r2SCAN run on corderoite (Hg3S2Cl2) finished: average volume per atom = 26 A^3/atom; vs expt.: volume 25.60 Å³/atom (diffraction)
PBE+D3(BJ) run on monoclinic HfSnS2Se2 [Pm], +0.8% isotropic strain within the (100) plane finished: average volume per atom = 24 A^3/atom
PBE run on tetragonal yttrium scandium indium nitride (Y2ScInN4) [I-4m2] finished: average volume per atom = 14 A^3/atom
PBEsol run on monoclinic zirconium molybdenum nitride (ZrMo3N4) [C2/m] finished: average volume per atom = 10 A^3/atom
PBEsol run on α-NaOH, +1.5% isotropic strain within the (001) plane finished: average volume per atom = 11 A^3/atom; vs expt.: unstrained NaOH (P21/m): volume 10.98 Å³/atom (diffraction)
PBE run on rhombohedral gallium indium oxide (Ga3InO6) [R3] finished: average volume per atom = 11 A^3/atom
rev-vdW-DF2 run on monoclinic tin chloride (SnCl4) [P2/c] finished: average volume per atom = 27 A^3/atom
PBEsol run on PdNiSi2 [Pmm2], -2.25% uniaxial strain along [001] finished: average volume per atom = 13 A^3/atom
PBE run on rhombohedral Li2AlBZrO6 [R3m] (remark: doubtful) finished: average volume per atom = 13 A^3/atom
CHGNet 0.3.0 (machine-learned potential) run on tetragonal Bi2BAlO6 [P4/mmm] finished: average volume per atom = 10 A^3/atom
PET-OMAD-S (machine-learned potential) run on orthorhombic AgCd2CCl [Imma], atomic ordering with Ima2 symmetry finished: average volume per atom = 18 A^3/atom
PBEsol run on thenardite-type Ag2SO4 finished: average volume per atom = 13 A^3/atom; vs expt.: volume 13.40 Å³/atom (diffraction)
RPBE run on cubic Hf-Cu compound Hf2Cu [Fd-3m] finished: average volume per atom = 21 A^3/atom; vs expt.: Hf2Cu (I4/mmm): volume 18.64 Å³/atom (diffraction)
LDA run on zinc-blende InP [F-43m] finished: average volume per atom = 25 A^3/atom; vs expt.: volume 25.03 Å³/atom (diffraction)
PBE run on monoclinic hafnium niobium carbide (Hf3Nb3C5) [Cm], -2% isotropic strain within the (100) plane finished: average volume per atom = 13 A^3/atom
PBE+D3(BJ) run on monoclinic Sn2SSe3 [P2/m], +3.6% isotropic strain within the (001) plane finished: average volume per atom = 25 A^3/atom
PBEsol run on orthorhombic niobium tungsten silicide (NbW2Si6) [Fmmm], uniaxially strained by +1% along [001] finished: average volume per atom = 14 A^3/atom
r²SCAN+D3(BJ) run on Se [P3121], -2.4% biaxial strain in the (0001) plane (remark: doubtful: it relaxed to a cell whose proportions differ from the given one's by over 8%) finished: average volume per atom = 26 A^3/atom; vs expt.: unstrained Se (P3121): volume 26.10 Å³/atom (diffraction)
WC run on trigonal yttrium scandium nitride (YSc2N3) [P-3m1] finished: average volume per atom = 12 A^3/atom
PBEsol run on tetragonal magnesium zinc oxide (MgZn4O5) [I-4m2] finished: average volume per atom = 12 A^3/atom
MACE-MPA-0+D3(BJ) (machine-learned potential) run on monoclinic Ag2ZnSiSe4 [C2], atomic ordering with C2 symmetry finished: average volume per atom = 24 A^3/atom
PET-OMat-S+D3(BJ) (machine-learned potential) run on β-tridymite SiO2, -2.4% isotropic strain within the (0001) plane finished: average volume per atom = 17 A^3/atom; vs expt.: unstrained SiO2 (P63/mmc): volume 15.23 Å³/atom (diffraction)
PBEsol run on rhombohedral Hg5S3Se2 [R3m] finished: average volume per atom = 27 A^3/atom
GFN1-xTB (tight binding) run on trigonal Mo4SSe7 [P3m1] (remark: doubtful: it relaxed to a cell whose proportions differ from the given one's by over 8%) finished: average volume per atom = 20 A^3/atom